Q: What does PBE give for CaEuGd₂O₅ (calcium europium gadolinium oxide) in Cmcm?
A: The cell volume per atom is 15.3 Å³/atom.

Q: What does HSEsol give for PdPt2S3 in P42/mmc?
A: The cell volume per atom is 18.2 Å³/atom.

Task: estimate the r2SCAN result for LiThMnGe₂ (lithium thorium manganese germanide) in P4₂/mmc.
Answer: cell volume per atom 18.9 Å³/atom

Task: estimate the PBEsol result for Rh₆CaSbAs₃ in P-6m2.
Answer: cell volume per atom 15.9 Å³/atom

Q: What does r2SCAN give for Fe₃NiSb₄ (iron nickel antimonide) in P6₃/mmc?
A: The cell volume per atom is 18.0 Å³/atom.

Task: estimate the r2SCAN+rVV10 result for AgFeS₂ (silver iron sulfide) in P-4m2.
Answer: cell volume per atom 20.5 Å³/atom
Measurements on AgFeS2 (I-42d) find a volume of 20.04 Å³/atom (diffraction).

Task: estimate the r2SCAN+rVV10 result for Ca₃Mn₆NiAs₆ (calcium manganese nickel arsenide) in P1.
Answer: cell volume per atom 19.9 Å³/atom

Task: estimate the r2SCAN+rVV10 result for Rb₂TaCl₆ (rubidium tantalum chloride) in I4/mmm.
Answer: cell volume per atom 27.4 Å³/atom

Q: What does r2SCAN give for NaBeBr₃ (sodium beryllium bromide) in C2?
A: The cell volume per atom is 29.8 Å³/atom.

Q: What does r2SCAN give for Ra₂ZnWO₆ (radium zinc tungsten oxide) in Fm-3m?
A: The cell volume per atom is 14.0 Å³/atom.

Task: estimate the r2SCAN+U result for Fe₃VO₆ (iron vanadium oxide) in P-1.
Answer: cell volume per atom 11.1 Å³/atom

Q: What does r2SCAN give for Fe₂In₂Cr₇S₁₆ (iron indium chromium sulfide) in R3m?
A: The cell volume per atom is 19.2 Å³/atom.

Task: estimate the r2SCAN+rVV10 result for NaB3O5 in P21/c.
Answer: cell volume per atom 9.7 Å³/atom

Q: What does PBE give for CsHoZnTe₃ (cesium holmium zinc telluride) in Cmcm?
A: The cell volume per atom is 37.4 Å³/atom.
Experimentally, it has a volume of 35.31 Å³/atom (153 K, diffraction).

Task: estimate the PBE result for ZrMnGe (zirconium manganese germanide) in P-62m.
Answer: cell volume per atom 16.7 Å³/atom

Q: What does r2SCAN give for BaMnO₂ (barium manganese oxide) in I-42d?
A: The cell volume per atom is 16.5 Å³/atom.

Task: estimate the r2SCAN+rVV10 result for NbNi₅I₂ (niobium nickel iodide) in I4/mmm.
Answer: cell volume per atom 17.5 Å³/atom

Task: estimate the r2SCAN+rVV10 result for Co₂F₆·3H₂O in Cm.
Answer: cell volume per atom 8.8 Å³/atom

Q: What does r2SCAN+D3 give for ZrI₂ (zirconium iodide) in P-1?
A: The cell volume per atom is 32.8 Å³/atom.
Experiment gives ZrI2 (P21/m) a volume of 31.61 Å³/atom (diffraction).

Q: What does r2SCAN give for Mn₂Cu₃O₃F₃ in P1?
A: The cell volume per atom is 12.0 Å³/atom.

Q: What does r2SCAN give for Mn6FeAlSi2 in Cmcm?
A: The cell volume per atom is 12.9 Å³/atom.

Q: What does r2SCAN give for NaBaFeH₇ (sodium barium iron hydride) in P-42₁m (NM calculation)?
A: The cell volume per atom is 11.0 Å³/atom.

Task: estimate the r2SCAN result for KInSn₂ intermetallic in C222₁.
Answer: cell volume per atom 32.3 Å³/atom

Task: estimate the PBE result for CuAu-type InCuTe₂.
Answer: cell volume per atom 31.3 Å³/atom
Experiment gives InCuTe2 (I-42d) a volume of 29.33 Å³/atom (diffraction).

Q: What does r2SCAN+U give for MoAgO₂F₄ in P1?
A: The cell volume per atom is 14.6 Å³/atom.

Q: What does optB86b-vdW give for GeAs in R3m?
A: The cell volume per atom is 24.2 Å³/atom.

Q: What does HSE06 give for NaFeO2 in Pna21?
A: The cell volume per atom is 13.6 Å³/atom.
As measured, it has a volume of 13.60 Å³/atom (diffraction).

Task: estimate the r2SCAN result for ordered Ta₀.₇₅Nb₀.₂₅ in Fm-3m.
Answer: cell volume per atom 18.1 Å³/atom

Q: What does r2SCAN give for Gd₃CuAl₅ intermetallic in P-62m?
A: The cell volume per atom is 20.7 Å³/atom.

Q: What does PBE give for AuGaBi intermetallic in Cmce?
A: The cell volume per atom is 24.3 Å³/atom.

Q: What does r2SCAN+U give for Ba₂ZnUO₆ (barium zinc uranium oxide) in Fm-3m?
A: The cell volume per atom is 14.8 Å³/atom.

Task: estimate the r2SCAN+rVV10 result for Li₂Ca₃Sb₄ (lithium calcium antimonide) in P2₁/c.
Answer: cell volume per atom 26.7 Å³/atom